{"compound": "L12 scandium trialuminide", "method": "HSEsol", "isotropic modulus of rigidity [GPa]": 81.4, "isotropic Young's modulus [GPa]": 190, "orientation-averaged Poisson's ratio": 0.169, "second-order elastic constant C11 [GPa]": 204, "second-order elastic constant C12 [GPa]": 41.8, "second-order elastic constant C13 [GPa]": 41.8, "measured": "shear modulus 68 GPa (L1_2, 298 K), Young's modulus 166 GPa (L1_2, 298 K), Poisson's ratio 0.201"}
{"compound": "calcium ferrite-type strontium indate", "system": "at the r2SCAN geometry", "method": "r²SCANh", "calculated band gap Eg [eV]": 3.37, "measured": "band gap 3.67 eV (orthorhombic, powder, diffuse reflectance)"}
{"compound": "cubic barium fluoride", "space_group": "Fm-3m", "method": "BEEF-vdW", "second-order elastic constant C33 [GPa]": 81.7, "second-order elastic constant C44 [GPa]": 21.6, "second-order elastic constant C66 [GPa]": 21.6, "measured": "C44 26.44 GPa (cubic, single crystal, 195 K)"}
{"compound": "jamesonite Pb4FeSb6S14", "method": "HSE06", "second-order elastic constant C33 [GPa]": 37.9, "second-order elastic constant C44 [GPa]": 16.9, "second-order elastic constant C66 [GPa]": 9.4}
{"compound": "zirconium tetrachloride (ZrCl4)", "space_group": "P2/c", "method": "PBE", "volume per atom [Å3/atom]": 35.7, "measured": "volume 27.82 Å³/atom (diffraction)"}
{"compound": "La2Ti2O7", "space_group": "P21", "system": "on the r2SCAN structure", "method": "r²SCAN0", "calculated band gap Eg [eV]": 5.55, "measured": "band gap 3.8 eV (monoclinic perovskite)"}
{"compound": "crocoite (lead chromate)", "system": "at the r2SCAN geometry", "method": "r²SCANh", "calculated band gap Eg [eV]": 2.71, "measured": "band gap 2.3 eV (monazite, monoclinic P21/n, optical absorption)"}
{"compound": "rock salt europium telluride", "method": "PBE", "remark": "the same as without the splitting, since it is a metal in PBE", "highest Γ-point phonon frequency including LO-TO splitting [1/cm]": 109, "measured": "EuTe (phase not stated): zone-centre LO phonon 145 cm⁻¹ (1.8 K, resonant Raman scattering)"}